MgZnO$_2$ (space group R3m, #160) by PET-MAD-S 1.6 (machine-learned potential) -> volume 11.8 Å^3/atom
SnSi$_4$C (space group P3m1, #156), biaxially strained by -0.8% in the (0001) plane by DFT-PBEsol -> volume 18.2 Å^3/atom
Sr$_3$ZrTi$_2$O$_9$ (space group P4/mmm, #123), biaxially strained by -1.5% in the (001) plane by rigid-ion Morse (force field) -> volume 12.7 Å^3/atom
Sb4NI (space group P3m1) by DFT (LDA) -> volume 25.4 Å^3/atom
SrAl$_2$TiO$_6$ (space group R32, #155) by rigid-ion Morse (force field) -> volume 10.6 Å^3/atom
anatase-type ZrO$_2$, [001] axis strained uniaxially by +3% by rigid-ion Morse (force field) -> volume 14.5 Å^3/atom; vs expt.: unstrained ZrO2 (P21/c): volume 11.72 Å³/atom (diffraction)
Fe$_3$Ni$_2$ (space group P4/mmm, #123) by EAM (force field) -> volume 11.4 Å^3/atom
CO$_2$ (space group P4$_2$/mnm, #136) by DFT (r2SCAN) -> volume 9.2 Å^3/atom; vs expt.: CO2 (Pa-3): volume 14.82 Å³/atom (150 K, diffraction)
Fe$_2$CoPt$_5$Ni$_2$ (space group P4mm, #99), biaxially strained by +0.5% in the (100) plane by EAM (force field) -> volume 12.8 Å^3/atom
Co$_3$TeF$_{12}$ (space group I4/mmm, #139) by PBE+U -> volume 16.0 Å^3/atom
In4Ga2As3Sb3 (space group Amm2), at 3 GPa by AM05 -> volume 23.1 Å^3/atom
GaN, at 3 gigapascals by GFN1-xTB (tight binding) -> volume 12.6 Å^3/atom; vs expt.: GaN (P63mc) at ambient pressure: volume 11.52 Å³/atom (diffraction)
Mg$_4$PCl$_5$ (space group P-62m, #189) by DFT-PBE -> volume 25.1 Å^3/atom
BaPbZr2O6 (space group I4mm) by PET-OMAD-S (machine-learned potential) -> volume 14.6 Å^3/atom
Sn$_3$Ge$_3$N$_8$ (space group C2, #5), [100] axis strained uniaxially by +0.5% by DFT-PBE -> volume 13.4 Å^3/atom
Ge$_7$Si (space group P3m1, #156), biaxially strained by +1% in the (0001) plane by Tersoff (force field) -> volume 22.6 Å^3/atom
WTaFe2 (space group Fm-3m) by EAM (force field) -> volume 13.7 Å^3/atom
TiSiO4 (space group C2) by DFT-PBE -> volume 18.9 Å^3/atom
NbTi$_2$MoS$_8$ (space group P-6m2, #187) by GFN1-xTB (tight binding) -> volume 16.9 Å^3/atom
B2 CsI by DFT-PBEsol -> volume 45.7 Å^3/atom; vs expt.: volume 47.62 Å³/atom (diffraction)
Ti (space group P6/mmm), at 2 GPa by MEAM (force field) -> volume 17.4 Å^3/atom; vs expt.: Ti (P63/mmc) at ambient pressure: volume 17.66 Å³/atom (diffraction)
h-BN (space group P63/mmc), +1.6% uniaxial strain along [11-20] by DFT (LDA) -> volume 8.6 Å^3/atom; vs expt.: unstrained BN (P63/mmc): volume 9.04 Å³/atom (diffraction)
glaserite-type K3NaSe2O8 (space group P-3m1), -3% uniaxial strain along [1-100] by MACE-MPA-0 (machine-learned potential) -> volume 16.7 Å^3/atom; vs expt.: unstrained K3NaSe2O8 (P-3m1): volume 16.29 Å³/atom (diffraction)
MgO (space group R-3m, #166), biaxially strained by +0.5% in the (0001) plane by DFT-PBEsol -> volume 9.5 Å^3/atom; vs expt.: unstrained MgO (Fm-3m): volume 9.34 Å³/atom (diffraction)